Simulation summary

- O₉Pb₃SnTi₂ [P4/mmm], at 12 GPa: WC computed smallest direct gap 1.667 eV
- Ag₁₂AuIn₃ [Pmmm]: LAK (remark: doubtful: it includes the strain energy of another functional's geometry) E_f 0.0 eV/atom
- ordered WSe₁.₅Te₀.₅, free-standing 2D crystal, in-plane uniaxial ε = -3%, ⊥ shortest lattice translation: PBEsol total energy per atom referenced to zero strain 11.45 meV per atom, uniaxial stress as force per unit width (positive for tension) -3.845 N/m
- NbSi₄TiV₂ [Pmmm], +2% biaxial strain in (010), no Poisson relaxation: PET-OMat-S (machine-learned potential) total energy per atom referenced to zero strain 14.21 meV per atom, mean in-plane normal stress in the tension-positive convention 7.633 GPa
- B20 cobalt monogermanide [P2₁3]: LAK E_f 0.2 eV/atom
- wurtzite InSb [P63mc], +0.8% biaxial strain in the (0001) plane: PBE computed band-gap energy 0.0 eV [measured: unstrained InSb (F-43m): band gap 0.17 eV (298 K)]
- C₇Ta₆Zr [R-3m], at 16 GPa: PBEsol relative volume variation -4.361 %
- GST124, free-standing 2D crystal, in-plane εxx = εyy = +1.5%: PBE (remark: doubtful) electron affinity (EA) 5.1 eV
- CsCl-type cesium iodide [Pm-3m], at 4 GPa: r²SCAN conduction-band effective mass 0.44 m_e [measured: CsI (CsCl type, Pm-3m) at ambient pressure: electron mass 0.42 m_e (band mass, not polaron mass)]
- molysite (FeCl3) [R-3]: rVV10 volume per atom 23 Å^3/atom [measured: volume 23.12 Å³/atom (diffraction)]
- BaBiNaO₆Ti [F-43m], at 3 GPa: LDA volume per atom 13 Å^3/atom
- SiTa [I4₁md]: PBE volume per atom 17 Å^3/atom
- ordered In₀.₂₅Ga₀.₇₅Se₀.₅S₀.₅ [P3m1]: LDA conduction-band effective mass 0.11 m_e
- Ag₃Au₂PdSn₂ [Pm], +1% biaxial strain in (010), no Poisson relaxation: PET-OMat-S (machine-learned potential) total energy per atom referenced to zero strain 2.154 meV per atom, mean in-plane normal stress in the tension-positive convention 1.784 GPa
- cadmium germanium nitride [R3m]: PBE E_f 0.3 eV/atom
- Hf₃N₈Si₃ [R3], +2.25% [0001] uniaxial strain: PBE hole eff. mass (directional harmonic avg.) 2.124 m_e, tension-positive uniaxial stress 7.072 GPa
- WMoS3Se [R3m], +3% biaxial strain in the (0001) plane: GFN1-xTB (tight binding) conduction-band effective mass 0.72 m_e
- Cr₄O₁₅Pb₅Zr [Cmm2]: PBE+U highest spin magnetic moment among all atomic sites 2.900 Bohr magnetons
- Sc4TiN4P [Cm], -1.5% biaxial strain in the (100) plane: MACE-MPA-0 (machine-learned potential) total energy per atom referenced to zero strain 5.731 meV per atom, mean in-plane normal stress in the tension-positive convention -5.149 GPa
- tetragonal indium monotelluride [I4/mcm], at 6 GPa: revPBE computed band-gap energy 0.0 eV [measured: InTe (tetragonal TlSe-type, I4/mcm) at ambient pressure: band gap 0.4 eV (77 K, scanning tunnelling spectroscopy)]
- sulvanite Cu3VS4 [P-43m]: r²SCAN conduction-band effective mass 1.76 m_e
- CdHgTe2 [P3m1], +1% biaxial strain in the (0001) plane: LDA (remark: without LO-TO splitting) highest optical phonon frequency at Γ 148 1/cm
- Hf4N4SO [Cm]: SevenNet-0+D3(BJ) (machine-learned potential) bulk elastic modulus 23 GPa
- CdP2SnS6, sheet: PBEsol (remark: doubtful) electron affinity (EA) 3.8 eV